Calculated properties

| formula | symmetry | case | theory | remark | result | measured |
|---|---|---|---|---|---|---|
| cubic perovskite lanthanum orthochromite | - | - | DFT (LDA) | not the ground state | largest spin moment on one atom 2.808 μB | LaCrO3 (orthorhombic perovskite, Pnma): ordered moment = 2.5 μB (for Cr, neutron diffraction) |
| Sr2FeO3Cl | P4/nmm | spins ferromagnetic | hybrid DFT (HSE06) | - | largest spin moment on one atom 4.156 μB | Sr2FeO3Cl (P4/nmm): ordered moment = 3.929 μB (for Fe, 4 K, neutron powder diffraction) |
| MoVTe4 | P-6m2 | - | r²SCAN+rVV10 | - | largest spin moment on one atom 1.203 μB | - |
| Ca2MnP2O9 | C2/c | - | PBE+U | - | largest spin moment on one atom 3.110 μB | - |
| AgCrS2 (silver chromium disulfide) | R3m | - | PBE+U | - | largest spin moment on one atom 3.288 μB | ordered moment = 2.66 μB (for Cr, at 1.5 K, by neutron diffraction, on a powder) |
| CaMnF4 | I4/mcm | - | r²SCAN+rVV10 | - | largest spin moment on one atom 4.215 μB | - |
| Lu2Cr2O7 | I41/amd | - | PBE+U | - | largest spin moment on one atom 2.090 μB | - |
| CdMn2GeO6 | P-3m1 | on the lattice of CdMn2SiO6 | optB88-vdW | - | largest spin moment on one atom 3.384 μB | - |
| BiRuFe2O6 | R3 | - | DFT (r2SCAN) | - | largest spin moment on one atom 3.726 μB | - |
| 2H-barium manganese trioxide | P63/mmc | under biaxial strain of +0.75% in the (0001) plane | DFT-PBEsol | - | largest spin moment on one atom 2.673 μB; energy relative to the unstrained cell 0.864 meV/atom; mean in-plane stress, positive in tension 1.581 GPa | unstrained BaMnO3 (P63/mmc): ordered moment = 1.31 μB (for Mn, 1.7 K, neutron powder diffraction) |
| EuMg2Bi2 | P-3m1 | - | DFT-PBE | - | largest spin moment on one atom 6.836 μB | - |
| CrNbO4 (chromium orthoniobate) | Cmcm | - | DFT-PBEsol | not the ground state | largest spin moment on one atom 2.739 μB | - |
| Ge2MoCrS6 | - | ultrathin sheet | hybrid DFT (HSE06) | not the ground state; doubtful | largest spin moment on one atom 3.057 μB | - |
| HgMnTe2 | Cm | - | DFT (r2SCAN) | - | largest spin moment on one atom 4.297 μB | - |
| YNiB2C2 | I4/mmm | - | DFT-PBE | - | largest spin moment on one atom 0.000 μB | - |
| ordered ReS0.25Te1.75 | P3m1 | - | hybrid DFT (HSE06) | - | largest spin moment on one atom 1.168 μB | - |
| K6IrCrF12 | R-3m | external pressure of 8 GPa | DFT-PBE | - | largest spin moment on one atom 2.784 μB | - |
| Sr2MnFeO6 | Fm-3m | - | DFT-PBEsol | - | largest spin moment on one atom 2.994 μB | - |
| BaCrSiO5 | C2/c | - | DFT (r2SCAN) | - | largest spin moment on one atom 2.210 μB | - |
| VCrCl6 | - | ultrathin sheet, +1% in-plane uniaxial strain perpendicular to the shortest lattice vector | hybrid DFT (HSE06) | - | largest spin moment on one atom 2.955 μB | - |
| CuTiF6 (copper(II) hexafluorotitanate) | P-1 | with the lattice vectors of CuSnF6 | DFT (r2SCAN) | - | largest spin moment on one atom 0.806 μB | - |
| WV3O8 | C2/m | - | hybrid DFT (HSE06) | - | largest spin moment on one atom 1.783 μB | - |
| WVTe4 | - | ultrathin sheet, with the lattice vectors of WMoTe4 | HSEsol | - | largest spin moment on one atom 1.380 μB | - |
| La3CeO4 | Amm2 | external pressure of 15 GPa | hybrid DFT (HSE06) | - | largest spin moment on one atom 0.812 μB | - |